DFT results

Calculations on In3AlP2AsSb [P1] (+2% uniaxial strain along [010], other dimensions held) with r²SCAN (remark: without LO-TO splitting) yield a highest zone-center phonon frequency of 392 cm⁻¹.
With HSE06+D3(BJ), we obtain for ZnAlCl4 [P-1] a volume of 25.5 Å³ per atom.
With GGA-PBEsol, we obtain for Al2Ni3PdHf2 [P-4m2] a bulk modulus of 173 GPa.
Calculations on PbB2GeO6 [R-3] with r²SCAN yield a theoretical smallest direct gap of 5.090 eV.
Calculations on FeNbO4 [Pnc2] with r²SCAN (remark: not the ground state) yield a net magnetic moment of 0.83 μB per atom.
With r2SCAN+rVV10, we obtain for MnP-type nickel monosilicide (-1% uniaxial strain along [001]) a volume of 11.8 Å³ per atom. Experimentally, unstrained NiSi (Pnma) has a volume of 12.10 Å³/atom (diffraction).
With GGA-PBEsol, we obtain for HfK2Cl2I4 [C2/m] (+2.4% uniaxial strain along [001]) (remark: without LO-TO splitting) a highest zone-center phonon frequency of 293 cm⁻¹.
Calculations on ordered Zr0.25Ti0.75Te2 [R-3m] (-1.5% uniaxial strain along [1-100], other dimensions held) with DFT-LDA yield a theoretical band gap of 0.00 eV.
With SCAN, we obtain for AlZn2AgCa [Imm2] (on the lattice of SrAgZn2Al) a density of states within about 0.2 eV of the Fermi level of 0.478 states/eV per atom.
With TM, we obtain for Mg2AsH [R-3m] a mean electron effective mass of 0.40 electron masses.
With rSCAN, we obtain for AuCs2As [Cmcm] (at 6 GPa) a theoretical smallest direct gap of 0.914 eV.
Calculations on AlCdZnNaSe3S [P1] with r2SCAN0 yield a theoretical band gap of 3.65 eV.
With HSEsol, we obtain for omega-columbium [P6/mmm] (+1.5% uniaxial strain along [1-100]) a lowest optical phonon at the zone centre (negative if imaginary) of -170.1 cm⁻¹.
Calculations on CoTi6Se2 [P-62m] with HSE (remark: doubtful: it includes the strain energy of another functional's geometry) yield a formation energy of -0.67 eV per atom.
With GGA-PBEsol, we obtain for AlHfSi [P3212] a formation energy of -0.34 eV per atom.
With PET-MAD-S 1.6 (machine-learned potential), we obtain for SnAuSb [P3m1] (at 6 GPa) a lowest optical phonon at the zone centre (negative if imaginary) of 94.43 cm⁻¹.
Calculations on Ga7P5As2 [R3m] with HSE03 yield a theoretical band gap of 1.75 eV.
With SevenNet-0 (machine-learned potential), we obtain for CuNiMo [P-6m2] a volume of 12.8 Å³ per atom.
Calculations on ordered Sn0.5Si0.5O2 [Pmn21] with HSE yield a theoretical band gap of 4.00 eV.
With r²SCAN, we obtain for Cd2HgS2Te [Imm2] (-1.5% biaxial strain in the (010) plane) (remark: without LO-TO splitting) a highest zone-center phonon frequency of 278 cm⁻¹.
With MACE-MPA-0 (machine-learned potential), we obtain for Ga5NAs4 [I-4] a bulk modulus of 65 GPa.
With DFT-LDA, we obtain for WCoN2 [P63mc] (remark: not the ground state) a net magnetic moment of 0.21 μB per atom.
With TM, we obtain for Ga5ScN6 [P3m1] a mean electron effective mass of 0.19 electron masses.
With r2SCAN+D3(BJ), we obtain for ordered AlAs0.5P0.5 [P-4m2] a volume of 21.5 Å³ per atom.